| Formula | Symmetry | Theory | Result | observed |
|---|---|---|---|---|
| trigonal Li<sub>2</sub>TeCl<sub>6</sub> | P-31m | r2SCAN+D3(BJ) | hole effective mass (harmonic mean over directions) 1.606 mₑ | - |
| tetragonal InPd<sub>2</sub>U<sub>2</sub> | P4/mbm | SOGGA | D(E) averaged from about 0.2 eV below to about 0.2 eV above E<sub>F</sub> 2.802 states/eV per atom; spin polarization near E<sub>F</sub> 69.57 %; largest atomic spin magnetic moment 1.947 Bohr magnetons | ordered moment = 1.4 μB (for U) |